DFT results

r²SCAN gives Sr2Pb3O8 in C2/m an average volume per atom of 16 A^3/atom.
HSE06 predicts that BeZnSn2As4 in I-42m has a largest eigenvalue of the κl tensor at 300 K (HSE06 + BTE) of 22.47 W/(m K) and a HSE06 isotope effect P = κ_pure/κ_nat − 1 on the lattice thermal conductivity at 300 K of 5.5 %.
HSE06 gives Sr2Hf7O16 in R-3 a phonon thermal conductivity along a at 300 K from the BTE with HSE06 force constants of 5.34 W/(m K), a BTE-calculated LTC along the b axis at 300 K using HSE06 of 5.34 W/(m K), a HSE06 κph(300 K) along the crystallographic c axis from the Peierls–Boltzmann equation of 6.29 W/(m K), a HSE06 BTE mean free path Λ50 at 50% thermal conductivity accumulation at 300 K of 41.0 nm, an average lattice thermal conductivity without isotope scattering at 300 K from the Boltzmann transport equation using HSE06 of 5.66 W/(m K) and a Γ_4ph/Γ_total of heat-carrying modes (300 K, BTE, HSE06) of 4.5 %.
r²SCAN predicts that Sc2S in R-3m has a calculated VBM–CBM gap of 0.0 eV.
r2SCAN+D4 predicts that Ge5Te6 in C2/m has a bulk modulus K of 41 GPa.
r2SCAN+rVV10 predicts that Mg2In2Te5 in P-3m1 has a density of 5.24 g/cc, an E_compound − E_competing phases of 20 meV per atom and a cohesive energy of 3.06 eV atom⁻¹.
DD-r2SCANH with spin-orbit coupling gives zircon-type LaVO4 an Eg^dir − Eg (DD-r2SCANH) of 0.04 eV.
r2SCAN+rVV10 gives Ca3TeSe2 in Immm a calculated VBM–CBM gap of 2.0 eV.
r2SCANh predicts that Al17O21N3 in P1 has a ΔHf of -3.0 eV atom⁻¹.
r2SCAN, for the best-conducting or the mean polarisation gives K2NiF4-type Ba2RuO4 in I4/mmm (remark: above a zero of ε1 at 0.26 eV that is too damped to count) a lowest plasmon energy for the most conductive or the average polarisation of 0.96 eV.
HSE06 gives SrZnF4 in C2/c a calculated direct gap Eg^dir of 7.16 eV, a density of 4.47 g/cc and an E_compound − E_competing phases of 50 meV per atom.
HSE06 with spin-orbit coupling where it matters, at 300 K gives Zn2GaO2N in P6_3mc an electron density-of-states effective mass (HSE06) of 0.23 m_e.
the Bethe-Salpeter equation for an X-ray absorption spectrum (on r2SCAN's bands) predicts that Hg3SiS2F6 in P-3m1 has a σ_abs at the first F K-edge XAS peak (BSE) of 0.32 Mb.
r²SCAN predicts that Ba2MgSi2O7 in P-42_1m has a calculated direct gap Eg^dir of 5.31 eV.
G0W0@r2SCAN gives MgGa2SnAs4 in I-42m a G0W0 Fermi surface complexity factor for holes of 1.1, a G0W0 hole effective mass along the lightest direction of 0.46 m_e, a one-shot GW effective mass of holes in the heaviest direction of 0.49 m_e, an assured G₀W₀ valence-band complexity factor of 1.1 and an assured hole DOS mass mdh from single-shot GW of 0.50 m_e.
HSE06, with r2SCAN's spin-orbit correction predicts that SrGa4O7 in C2/c has a calculated photodiode band gap of 4.35 eV.
r²SCAN predicts that the (110) surface of Pd3Al2 in I4/mmm has a vacuum work function of 4.8 eV.
r²SCAN gives Sc5HfN4 in C2/m a r2SCAN resistivity of a square wire of width 8 nm at 300 K of 47.9 μΩ cm.
Boltzmann equation in r2SCAN predicts that Sm3GaO6 in Cmc2_1 has a coherence fraction κC/(κP + κC) at 300 K from r2SCAN BTE calculations of 6.80 %, a ratio of maximum to minimum directional lattice thermal conductivity at 300 K from the Boltzmann transport equation with the r2SCAN functional of 1.48, a κ_lat along the lowest-conductivity axis (T = 300 K, BTE, r²SCAN) of 4.21 W/(m K), a r2SCAN BTE mode-averaged phonon linewidth normalized by frequency at 300 K of 1.98 % and a r2SCAN direction-averaged lattice thermal conductivity κL at 300 K of 5.1 W/(m K).
r2SCAN+rVV10 gives SnS in Cmcm a bulk modulus K of 22 GPa. When SnS (Pnma) is measured, the bulk modulus is 36.6 GPa (synchrotron powder XRD under pressure).
Boltzmann equation in r2SCAN+U gives In3VO6 in Ia-3 (temperature: 300) a mean relative phonon linewidth at 300 K (BTE, r2SCAN+U) of 4.84 % and a wave-like tunneling fraction of the lattice thermal conductivity at 300 K from the Boltzmann transport equation with r2SCAN+U of 44.44 %.
HSE06 predicts that CaHf4N6 in Cmcm has an average volume per atom of 13 A^3/atom.
r2SCAN+rVV10 gives stannite-type Cu2CdSiTe4 a κL along the highest-κ direction at 300 K (r2SCAN, BTE) of 5.40 W/(m K).
r²SCAN predicts that CaCoN in P4_2/mmc has a phonon mean free path at which the normalized cumulative κL reaches 0.5 (BTE with r2SCAN, T = 300 K) of 25.7 nm, a Γ_4ph/Γ_total of heat-carrying phonons at 300 K (r2SCAN, BTE) of 5.6 % and an increase in κL from natural abundance to isotopically pure at 300 K in r2SCAN of 1.36 %.
r2SCANh predicts that Tl2HgSiSe4 in I-42m (remark: without LO-TO splitting) has a highest optical phonon frequency at Γ of 404 1/cm.
r²SCAN gives Ti6SiN4 in Cmcm a density of 5.05 g/cc, an E_compound − E_competing phases of 35 meV per atom, a cohesive energy of 6.33 eV atom⁻¹ and a density of states at the Fermi level of 0.54 per eV per atom.
HSE06+D3 gives Rb2AgPS4 in P-1 a calculated direct gap Eg^dir of 3.75 eV, a density of 3.37 g/cc and an E_compound − E_competing phases of 29 meV per atom. In the lab, it shows a band gap of 2.6 eV (298 K, diffuse reflectance).
PET-MAD, anharmonic (SCPH), static frequency at 300 K, on a structure that the potential relaxed and DFT didn't predicts that CuHg2InSe4 in Cm (temperature: 300) has a static ω(Γ) of the lowest optical branch at T = 300 K (SCPH, MLIP) of 21 1/cm.
r²SCAN gives the (201) surface of Zr2MoSi2 in P4/mbm a surface energy per unit area of 2.2 J m-2.
Boltzmann equation in r2SCAN+U predicts that Na2FeF5 in C2/c has a wave-like tunneling fraction of the lattice thermal conductivity at 300 K from the Boltzmann transport equation with r2SCAN+U of 39.62 % and a mean relative phonon linewidth at 300 K (BTE, r2SCAN+U) of 7.68 %.
isotropic Eliashberg theory in r2SCAN predicts that ordered Hf2.5Zr0.5C2 in C2/m has an isotropic Eliashberg Tc of 12.8 K.
r2SCAN+rVV10 gives Ag4TeSe5 in I4/m a shear modulus of 24 GPa and a Young modulus of 65 GPa.